At the r2SCAN+rVV10 level, CoCl2 (space group P-3m1) shows a volume per atom of 20 A^3/atom. In the lab, CoCl2 (R-3m) shows a volume of 21.09 Å³/atom (diffraction).
At the r2SCAN+rVV10 level, CsCaAs (space group P4/nmm) shows a volume per atom of 36 A^3/atom.